First-principles data

1. YVO4 in P4/nbm: r2SCAN lowest optical phonon at the zone centre (negative if imaginary) 144.0 cm⁻¹, mean lattice thermal conductivity at 300 K 6.385 W/(m K), lattice thermal conductivity across the c axis at 300 K 6.074 W/(m K), lattice thermal conductivity along the c axis at 300 K 7.009 W/(m K), mean lattice thermal conductivity at 300 K with a single isotope of each element 6.389 W/(m K) [experiment: YVO4 (I41/amd): thermal conductivity = 7 W/(m K) (single crystal, along a, undoped, approximate literature average), thermal conductivity = 8.9 W/(m K) (in the basal plane, 295 K, quasi-one-dimensional flash method), thermal conductivity = 12.1 W/(m K) (along c, 295 K, quasi-one-dimensional flash method)]
2. SnPb3S2Se2 in Cmmm, No. 65, under an applied pressure of 4 GPa: LDA lowest optical phonon at the zone centre (negative if imaginary) 23.32 cm⁻¹
3. molybdenum bromide MoBr6 in P-31m, No. 162, under an applied pressure of 3 GPa: rVV10 lowest optical phonon at the zone centre (negative if imaginary) 61.54 cm⁻¹
4. Si7C in Amm2, No. 38: HSE06 lowest optical phonon at the zone centre (negative if imaginary) 97.33 cm⁻¹
5. barium cobalt nickel arsenide BaCoNiAs2 in I-4m2, No. 119: PBEsol lowest optical phonon at the zone centre (negative if imaginary) 95.47 cm⁻¹
6. intermetallic Ba2AgAu in P3m1, No. 156: PBEsol lowest optical phonon at the zone centre (negative if imaginary) 31.05 cm⁻¹
7. TeBr3 in Cm, at 1 GPa: r2SCAN+D3(BJ) lowest optical phonon at the zone centre (negative if imaginary) 36.49 cm⁻¹
8. LuCuOTe in P4/nmm: SevenNet-0 (machine-learned potential) lowest optical phonon at the zone centre (negative if imaginary) 36.54 cm⁻¹
9. Ba4SSe3 in Cmmm, +1.2% biaxial strain in the (100) plane: PBEsol lowest optical phonon at the zone centre (negative if imaginary) 53.98 cm⁻¹, mean electronic relative permittivity 5.331, long-wavelength refractive index (mean over directions) 2.309
10. A15 vanadium-gallium in Pm-3n, No. 223: PET-OMat-S (machine-learned potential) lowest optical phonon at the zone centre (negative if imaginary) 99.32 cm⁻¹
11. calcium rhodium nickel silicide CaRhNiSi2 in I-4m2, No. 119, under uniaxial strain of +1.2% in the [110] direction: HSE06 lowest optical phonon at the zone centre (negative if imaginary) 172.5 cm⁻¹
12. strontium lanthanum silver phosphide SrLaAg2P2 in P-3m1, No. 164: HSE06 lowest optical phonon at the zone centre (negative if imaginary) 86.14 cm⁻¹